Calculated properties

Crystal; Space group; Case; Functional; Remark; net magnetization [μB/atom]; experiment
VMn2Si; P4/mmm; -1.5% biaxial strain in the (001) plane; DFT-PBEsol; -; 0.2; -
ordered MoIn0.5Ga0.5O4; Imm2; sheared by +1.5% between the [001] and [010] axes; hybrid DFT (HSE06); -; 0.2; -
Y2IrCo; P4/mmm; -; DFT-PBEsol; -; 0.1; -
U2NBiS2; P-4m2; -; DFT-PBEsol; -; 0.8; -
FeCo4Pt6Rh; Pmm2; -; DFT (r2SCAN); -; 1.2; -
Rb2LiMnH6; P-3m1; -; DFT-PBEsol; -; 0.2; -
Na4TiVF10; C2/m; -; DFT (r2SCAN); -; 0.2; -
Y2Fe2O5; P42/m; -; hybrid DFT (HSE06); -; 0.4; -
FeMnAl2; P4/mmm; -; DFT-PBEsol; -; 0.6; FeMnAl2 (alloy, Pm-3m): saturation moment per atom = 0.44 μB (2 K, SQUID)
NpAsTe; P4/nmm; uniaxially strained by +3% along [001]; DFT-PBEsol; -; 1.2; -
TlNiScF6; P312; -; DFT (r2SCAN); -; 0.2; -
NbMnPt4Al2; P4/mmm; -; DFT (r2SCAN); not the ground state; 0.0; -
UFeSn; P-62m; -; PBEsol+SOC; doubtful; 0.3; -
Fe2Pd2Ni3; C2/m; -; DFT (r2SCAN); -; 1.3; -
cubic Laves phase YCo2; Fd-3m; -; vdW-DF2; -; 0.6; YCo2 (amorphous): saturation moment per atom = 1.07 μB (per Co atom, extrapolated to 0 K)
W2CrTe4Se2; P3m1; -; BLYP; -; 0.2; -